DFT results

1. SrYGa [Pnma, No. 62]: r2SCAN with spin–orbit coupling VB spin splitting 0.00 meV, VB spin-splitting coefficient α 0.00 eV Å, CB spin splitting 0.00 meV, conduction-band spin-splitting constant α 0.00 eV Å
2. Ta6CrAl [Pm-3]: r2SCAN meta-GGA Bader partial charge averaged over Ta sites 0.04 e, Bader partial charge averaged over Cr sites -0.20 e, Bader partial charge averaged over Al sites -0.02 e
3. BaOs2O8 [C2/m, No. 12]: r2SCAN+rVV10 shifted to the HSE06 gap refractive index in the long-wavelength limit 2.17, ε_inf 4.73, refractive index n (λ = 589 nm) 2.22, double refraction at long wavelengths 0.183, birefringence at a wavelength of 589 nm 0.164, direct-transition absorption onset at α = 1 × 10⁴ cm⁻¹ 1.72 eV
4. C13H9NO2 [P21, No. 4]: HSE06 hybrid DFT calculated smallest valence-to-conduction band separation at the same k-point 3.60 eV, bandgap calculated with spin–orbit coupling (SOC) 3.60 eV
5. Sr2LuPaO6 [P21/c]: r2SCAN meta-GGA me* 39.00 m_e
6. La2Au4Ga3Bi [P-4m2]: r2SCAN meta-GGA R(450 nm) 51 %, R(550 nm) 58 %, R(633 nm) 57 %, R(650 nm) 57 %
7. CrTa3S6 [P6322, No. 182]: r2SCAN with spin–orbit coupling magnetic anisotropy energy density -0.70 MJ/m³, magnetocrystalline energy -0.76 meV per magnetic atom, spin magnetisation 0.20 T; vs measured: saturation moment per atom = 0.28 μB (magnetometry)
8. Ru2Rh2Pt [P-3m1, No. 164]: r2SCAN meta-GGA Ru 4d PDOS at EF (states/eV/Ru atom) 0.82, Rh 4d PDOS at EF (states/eV/Rh atom) 1.06, Pt 5d PDOS at EF (states/eV/Pt atom) 0.74
9. Ca6ZrS8 [Fm-3m, No. 225]: r2SCAN meta-GGA B0 55 GPa
10. Sc3Hf3FeAs2 [P-62m, No. 189]: r2SCAN meta-GGA resistivity–mean free path product along the worst axis 43.3 ×10⁻¹⁶ Ω m², charge-current spin polarization Pj 44 %
11. Ca2ScPd2 [P4/mbm, No. 127]: r2SCAN meta-GGA calcium electric field gradient (Vzz) -2.11 ×10²¹ V/m², Ca quadrupolar asymmetry parameter ηQ 0.29, absolute value of eQV_zz/h at the calcium nucleus 2.09 MHz, highest NQR transition frequency for Ca 0.443 MHz, scandium electric field gradient (Vzz) 3.39 ×10²¹ V/m², Sc quadrupolar asymmetry parameter ηQ 0.00
12. C8H2O4Cl4 [P21/c, No. 14]: r2SCAN+rVV10 average atomic basin volume of carbon from Bader analysis 7.9 Å³, average atomic basin volume of hydrogen from Bader analysis 1.4 Å³, average atomic basin volume of oxygen from Bader analysis 16.6 Å³, average atomic basin volume of chlorine from Bader analysis 27.4 Å³
13. Sc2Zr4Ga3C3 [C2/c]: r2SCAN meta-GGA EF-referenced center of mass of the occupied Ga 4p partial DOS -2.04 eV, C 2p PDOS per atom integrated over occupied states 3.3, EF-referenced center of mass of the occupied C 2p partial DOS -2.83 eV
14. Ca2MnAlS5 [Cmc21, No. 36]: r2SCAN meta-GGA C44 21.1 GPa, C55 33.0 GPa, C66 31.7 GPa
15. Y2ZnS4 [Fd-3m, No. 227]: r2SCAN meta-GGA E_f -1.94 eV/atom
16. AgCo2S4 [Fd-3m, No. 227]: r2SCAN meta-GGA shear modulus G 30.1 GPa, E 82.8 GPa, Poisson's ratio 0.38, density 5.14 g/cc, bulk modulus B 111 GPa, elastic anisotropy index Aᵁ 0.01
17. RbBeAmF6 [P21/m, No. 11]: r2SCAN meta-GGA electron density-of-states effective mass 34 m_e, effective density of states in the conduction band at 300 K 5e+21 cm^-3, energy offset of the next same-spin conduction band 2.63 eV, density-of-states mass md* for holes 49 m_e, Nv at 300 K 8.7e+21 cm^-3, ΔE to next VB (same spin) 0.02 eV
18. BiPdIn2S6 [P21/m, No. 11]: r2SCAN+rVV10 (remark: elastically unstable) C11 51.6 GPa, C12 16.8 GPa, C13 24.4 GPa, C22 96.5 GPa, C23 25.9 GPa, C33 71.8 GPa
19. AgCrO2F2 [P21/m]: HSE06 hybrid DFT calculated band-gap energy 1.78 eV
20. Ni6Zn5Ge [Cmmm]: r2SCAN meta-GGA absorptive part of the interband relative permittivity at 0.5 eV 44, absorptive part of the interband relative permittivity at 0.75 eV 19, absorptive part of the interband relative permittivity at 1 eV 13, absorptive part of the interband relative permittivity at 1.25 eV 14, absorptive part of the interband relative permittivity at 1.5 eV 15, absorptive part of the interband relative permittivity at 2 eV 11
21. BaZnFe6O11 [R-3m]: r2SCAN+U average atomic basin volume of barium from Bader analysis 22.6 Å³, average atomic basin volume of zinc from Bader analysis 10.6 Å³, average atomic basin volume of iron from Bader analysis 7.8 Å³, average atomic basin volume of oxygen from Bader analysis 12.6 Å³
22. La2Mn2Si2C [C2/m, No. 12]: r2SCAN meta-GGA average atomic basin volume of lanthanum from Bader analysis 21.8 Å³, average atomic basin volume of manganese from Bader analysis 13.5 Å³, average atomic basin volume of silicon from Bader analysis 23.9 Å³, average atomic basin volume of carbon from Bader analysis 14.7 Å³
23. La3Ru2Si4 [C2/m, No. 12], Mössbauer hyperfine parameters of 99Ru: r2SCAN meta-GGA isomer shift at Ru nuclei with respect to a metallic Ru absorber -0.26 mm/s, Ru quadrupole interaction eQV_zz 0.17 mm/s, ruthenium electric field gradient (Vzz) 2.16 ×10²¹ V/m², Ru quadrupolar asymmetry parameter ηQ 0.94
24. Sr2SeS [R3m, No. 160]: r2SCAN+rVV10 shifted to the HSE06 gap refractive index at 589 nm (E ⊥ c) 2.20, refractive index nc at 589 nm 2.27
25. VRuRhGe [I-4m2, No. 119]: r2SCAN meta-GGA L* value 81, a* value 0.00, CIELAB yellow-blue coordinate b* -3, metric chroma C*ab 3
26. MgVRuRh [F-43m, No. 216]: r2SCAN meta-GGA V 3d PDOS at EF (states/eV/V atom) 0.17, Ru 4d PDOS at EF (states/eV/Ru atom) 0.041, Rh 4d PDOS at EF (states/eV/Rh atom) 0.038
27. Y5Pt2Ge5 [C2/m, No. 12]: r2SCAN meta-GGA absorptive part of the interband relative permittivity at 3 eV 14, absorptive part of the interband relative permittivity at 5 eV 9.1
28. ZrMnPt6 [P4/mmm, No. 123]: r2SCAN meta-GGA abs. cross section per particle volume (small sphere in water, 400–700 nm) 8.5 μm²/μm³, abs. cross section per particle volume (small sphere in water, 700–1350 nm) 3.8 μm²/μm³
29. MgSnP2O7 [P21/c, No. 14]: r2SCAN meta-GGA O 2p PDOS per atom integrated over occupied states 5.1, band center ε_2p − E_VBM of occupied O states -3.94 eV
30. FeTh2S5 [C2/c]: r2SCAN meta-GGA band center ε_3p − E_VBM of occupied S states -3.06 eV
31. TlUV2O8 [P-3m1, No. 164]: r2SCAN+U ΔE to next VB (same spin) 1.00 eV, absolute energy difference between the majority- and minority-spin VBMs 1.04 eV
32. Ba3Se2Br2 [C2/m, No. 12]: r2SCAN+rVV10 hole effective mass along [010] 1.6 m_e, effective hole mass parallel to a 1.6 m_e, effective hole mass along the ab-plane normal 44 m_e